Calculated properties

Task: estimate the r2SCAN+rVV10 result for trigonal Be4Pb2S3Se3 [P3m1] (on the lattice of Hg2Be4S3Se3).
Answer: calculated E_g 0.2 eV

Task: estimate the GW (G0W0 from r2SCAN) result for SrCaTi2N4 [P4mm].
Answer: calculated E_g 2.0 eV

Task: estimate the DFT (LDA) result for trigonal Ti2W2S7Se [P3m1] (+3% biaxial strain in the (0001) plane).
Answer: calculated E_g 0.0 eV

Q: What does WC give for TaNbNi2 [P4/mmm]?
A: The calculated E_g is 0.0 eV.

Q: What does DFT-HSE06 give for cubic CdSe [F-43m] (+2.4% biaxial strain in the (110) plane, other dimensions held)?
A: The calculated E_g is 1.3 eV.
Experiment gives unstrained CdSe (zincblende, F-43m) a band gap of 1.7 eV (300 K).

Q: What does DFT (LDA) give for cubic SnZr3O8 [P-43m]?
A: The calculated E_g is 4.1 eV.

Q: What does DFT-r2SCAN give for tetragonal ZrSc2CdO [P4/mmm] (on the lattice of MgSc2ZrO)?
A: The calculated E_g is 0.0 eV.

Task: estimate the DFT-PBEsol result for rhombohedral KICl2 [R-3m].
Answer: calculated E_g 2.1 eV

Task: estimate the WC result for hexagonal TiAs [P-6m2] (-2% biaxial strain in the (0001) plane).
Answer: calculated E_g 0.0 eV
Experiment gives unstrained TiAs (P63/mmc) a band gap of 0 eV (metallic, no gap).

Q: What does DFT-r2SCAN give for monoclinic NbTaSr2O7 [Cm] (-4.5% biaxial strain in the (001) plane)?
A: The calculated E_g is 4.7 eV.

Task: estimate the HISS result for Mg3Zn3S2Te4 [P1].
Answer: calculated E_g 2.5 eV

Task: estimate the r2SCAN0 result for tetragonal ZnMg2N2 [I4/mmm] (-3.6% biaxial strain in the (100) plane).
Answer: calculated E_g 1.8 eV